Computed values

Task: estimate the PBE0 result for W2Mo2S7Te [P3m1].
Answer: calculated largest energy gap near the Fermi level 1.081 eV and calculated energy separation between the highest filled and lowest empty states 1.081 eV

Q: What does revPBE+D3(BJ) give for a neutral Te vacancy in ordered SnS0.5SeTe0.5 [P3m1] (24-atom supercell, referenced to the pure elements) (remark: doubtful: it includes the strain energy of another functional's geometry)?
A: The formation energy E_f is 0.95 eV.

Task: estimate the MS2 result for a tetragonal HfO2(100) slab (7.1 Å thick film).
Answer: conduction band minimum below the vacuum level 1.95 eV
As measured, HfO2 (phase not stated) has an electron affinity of 2.5 eV.

Task: estimate the r2SCAN result for Pt2Pd2Ni2Si3 [Amm2].
Answer: cell volume per atom 13.5 Å^3/atom

Task: estimate the PBEsol result for a NiPtZr2(010) slab [Amm2] (6.7 Å thick film).
Answer: ⟨dNN⟩ 2.602 Å, slab thickness d between the centres of the outermost atoms 4.970 Å and shortest interatomic distance d_min 2.568 Å

Q: What does PBEsol give for Hg-site Cd (next to 3 Sb) in BiHg2K2Sb [P-6m2] (1-in-8 replacement)?
A: The a is 4.882 Å, the c lattice constant is 10.21 Å, the mean dopant–neighbour distance over the 3 closest atoms is 2.811 Å and the lattice volume change on a per-atom basis is 0.138 %.

Task: estimate the optB86b-vdW result for a 2D form of ordered Bi2S0.5Se1.5Te [C2/m] (2-layer).
Answer: ionization potential 5.40 eV

Q: What does PET-MAD-S 1.6 (machine-learned potential) give for a neutral Se vacancy in SnZrS3Se [P3m1] (24-atom supercell, referenced to the pure elements) (remark: doubtful: it includes the strain energy of another functional's geometry)?
A: The formation energy E_f is 1.53 eV.

Task: estimate the r2SCAN result for Ge2SbAsTe5 [P3m1].
Answer: calculated energy separation between the highest filled and lowest empty states 0.112 eV

Task: estimate the PBE result for SiGe [Amm2] (under -1.2% of biaxial strain in the (100) plane ({110} on the underlying cubic axes)).
Answer: a 3.997 Å, b-axis lattice constant 7.839 Å and c lattice constant 11.08 Å

Task: estimate the PBE result for an AlInCu(110) slab [F-43m] (10.8 Å thick film).
Answer: ⟨dNN⟩ 2.622 Å, slab thickness d between the centres of the outermost atoms 9.066 Å and shortest interatomic distance d_min 2.570 Å

Q: What does PBEsol give for K3Mg2CdF9 [P-3m1] (remark: doubtful)?
A: The harmonic mean of the directional hole effective masses is 2.419 m0.

Q: What does PBE give for the (110) surface of In2Si2O7 [C2/m] (10.4 Å film)?
A: The conduction band minimum below the vacuum level is 4.91 eV.

Q: What does HSE06@PBE give for WZ InP?
A: The calculated band-gap energy is 1.14 eV.
When InP (P63mc) is measured, the band gap is 1.42 eV (nanostructure, 300 K, photoluminescence).

Q: What does PBE+D3(BJ) give for In3Se2S [Cm]?
A: The electron band mass is 0.09 m0.

Task: estimate the r2SCAN result for an arsenopyrite-type RuSbTe(001) slab (9.1 Å thick film) (remark: doubtful: it includes the strain energy of another functional's geometry).
Answer: E_surf 0.94 J/m2

Q: What does PBE give for RhIr [Pmmm]?
A: The a is 2.722 Å, the b-axis lattice constant is 3.854 Å, the c lattice constant is 8.161 Å, the density is 17.17 g/cc, the ⟨dNN⟩ is 2.716 Å and the shortest interatomic distance d_min is 2.713 Å.

Q: What does vdW-DF-C09 give for an YTlS2(11-20) slab [R-3m] (7.9 Å thick film)?
A: The ionization potential is 4.59 eV.

Q: What does LAK give for a neutral Sb vacancy (site 3 of 5) in ordered Ga0.6Al0.4Sb [Cm] (30-atom supercell, referenced to the pure elements) (remark: doubtful: it includes the strain energy of another functional's geometry)?
A: The formation energy E_f is 3.33 eV.

Q: What does PBE give for the (110) surface of SnGe [F-43m] (8.8 Å film, hydrogen-capped)?
A: The calculated minimum direct band gap is 0.548 eV.

Q: What does PBEsol give for substitutional Pb in rhombohedral Sb (1-in-32 replacement) (remark: doubtful)?
A: The substitution energy is 0.04 eV.

Q: What does r2SCAN give for the (11-20) surface of ZnSiN2 [P3m1] (6.1 Å film)?
A: The ⟨dNN⟩ is 1.747 Å, the slab thickness d between the centres of the outermost atoms is 5.118 Å and the shortest interatomic distance d_min is 1.628 Å.

Task: estimate the Buckingham (force field) result for a TiO2-II(001) slab (9.9 Å thick film).
Answer: E_surf 1.90 J/m2
As measured, TiO2 (rutile, P42/mnm) has a mean surface energy of 2.2 J/m² (calorimetry).

Q: What does PET-OMat-S (machine-learned potential) give for an In4NPAs2(010) slab [Cm] (4.1 Å thick film)?
A: The E_surf is 0.37 J/m2.